First-principles data

We ran HSE06 on Na3O18Sb3Te2W in #143 and found that its theoretical smallest valence-to-conduction band separation at the same k-point is 3.31 eV. When Hg3O6V2 in #2 (carriers: electrons) is calculated with HSE06 with spin-orbit coupling where it matters, over all directions, the conduction-band effective mass is 0.63 m₀. We ran perturbation theory (r²SCAN) on Al2BiAs in I-42d and found that its high-frequency dielectric constant used as input to AMSET is 11.1. We ran r²SCAN+U on CaO9V4 in #85 and found that its volume per atom is 12.3 Å³ per atom. As measured, CaO9V4 (P4/n) has a volume of 12.42 Å³/atom (diffraction). We ran an optimally tuned hybrid (PBE-based, with a spin-orbit correction) on HfSnO4 in P21212 and found that its theoretical band gap indirectness (E_dir − Eg) from the optimally tuned hybrid is 0.02 eV. We ran harmonic phonons (r²SCAN+U, with PBEsol+U's Born charges) on Ca4Cu5O10 in #67 and found that its softest zone-centre optic mode frequency (r²SCAN+U, negative when imaginary) is 46 cm-1, its average vibrational frequency from r2SCAN with a Hubbard U correction is 329 cm-1, its zero-point energy (r2SCAN+U) is 61.2 meV atom⁻¹, its highest lattice vibrational frequency from r2SCAN with a Hubbard U correction is 687 cm-1, its one-dimensional root-mean-square displacement of calcium at 0 K from r2SCAN+U is 0.0485 Å and its Ca mean force constant ⟨F⟩ from r2SCAN+U is 130 N/m. We ran HSE06+D3 on diselenium pentoxide in #14 and found that its total magnetic moment per atom is 0.00 Bohr magnetons per atom. When TiSeS2 in P21/m is calculated with rev-vdW-DF2, the E_form is -1.02 eV/atom. We ran r²SCAN, with HSE06's ε∞ on Gd5Ti2TaO14 in P1 and found that its static k value is 49.7. When Sb2As2Te5S in R3m is calculated with HSE06, the theoretical E_gap is 0.50 eV. We ran r2SCAN on GaAlO3 in Pna21 and found that its density is 5.04 g/cm³, its formation energy with respect to competing phases is 21 meV atom⁻¹ and its energy of cohesion is 5.67 eV/atom. We ran Boltzmann equation in PBEsol on Sr3WO6 in P43 (temperature: 300) and found that its average phonon linewidth-to-frequency ratio at 300 K from the Boltzmann transport equation with PBEsol is 4.65 % and its ratio of off-diagonal to total phonon thermal conductivity at 300 K in a PBEsol BTE calculation is 48.62 %.